ordered NbAs₀.₅P₀.₅ (P6̄m2) was studied in PBE, where its density of states within about 0.2 eV of the Fermi level equals 0.236 states/eV per atom and its mean Fermi velocity equals 2.996 10⁵ m/s.
ReW₃ (P4₂/mmc) was studied in PBEsol, where its density of states within about 0.2 eV of the Fermi level equals 0.732 states/eV per atom, its shear modulus (Hill average) equals 139.1 GPa, its Young's modulus (Hill average) equals 366.1 GPa, its elastic constant C11 equals 607.7 GPa, its elastic constant C12 equals 192.6 GPa and its elastic constant C13 equals 193.4 GPa.
Within PBE, ordered GaP₀.₅Sb₀.₅ (P3m1) (at the lattice parameters of Ga₂PAs) is found to have a density of states within about 0.2 eV of the Fermi level of 0.039 states/eV per atom.
Al₅RhTa₂ (P4/mmm) (at the lattice parameters of W₂RhAl₅) was studied in r2SCAN, where its density of states within about 0.2 eV of the Fermi level equals 0.497 states/eV per atom.
bct In (biaxial ε_∥ = +1%, (001) plane) was studied in LDA, where its density of states within about 0.2 eV of the Fermi level equals 0.451 states/eV per atom, its mean Fermi velocity equals 14.82 10⁵ m/s, its Drude plasma energy (mean over directions) equals 10.45 eV, its Drude plasma energy (in the basal plane) equals 10.55 eV, its Drude plasma energy (along c) equals 10.23 eV and its resistivity times mean free path, ρλ (mean over directions) equals 7.188 10⁻¹⁶ Ω m². Experiment gives unstrained In (I4/mmm) a plasma energy of 10.9 eV (unrestricted Drude plus two-Lorentz fit).
Rh3Sn2S2 (R-3m) (on the lattice of Ni3Sn2S2) was studied in PBEsol, where its density of states within about 0.2 eV of the Fermi level equals 0.467 states/eV per atom.
Within LDA (VWN), alpha-Sn (Fd3̄m) is found to have a density of states within about 0.2 eV of the Fermi level of 0.089 states/eV per atom.
AlB2-type HfB₂ (P6/mmm) (shear strain of +1.5% between the [11̄00] and [112̄0] directions) was studied in PBEsol+SOC, where its density of states within about 0.2 eV of the Fermi level equals 0.098 states/eV per atom.
Within PBE, AuCu3-type In₃Y (Pm3̄m) (-4.5% biaxial strain parallel to (001), zero out-of-plane strain) is found to have a density of states within about 0.2 eV of the Fermi level of 0.456 states/eV per atom, an energy relative to the unstrained cell of 59.48 meV/atom and a mean in-plane stress, positive in tension of -7.839 GPa.
Within PBE, W₂TaCu (P4mm) is found to have a density of states within about 0.2 eV of the Fermi level of 0.437 states/eV per atom and a mean Fermi velocity of 3.878 10⁵ m/s.
Within r2SCAN, Nb₂TaCN₂ (P3m1) is found to have a density of states within about 0.2 eV of the Fermi level of 0.387 states/eV per atom, a Drude plasma energy (mean over directions) of 3.826 eV, a Drude plasma energy (in the basal plane) of 4.527 eV, a Drude plasma energy (along c) of 1.712 eV, a resistivity times mean free path, ρλ (mean over directions) of 14.95 10⁻¹⁶ Ω m² and a resistivity times mean free path, ρλ (in the basal plane) of 10.88 10⁻¹⁶ Ω m².
Within RPBE, B11 ZrAg (P4/nmm) (at 9 GPa) is found to have a density of states within about 0.2 eV of the Fermi level of 0.548 states/eV per atom and a mean Fermi velocity of 5.068 10⁵ m/s.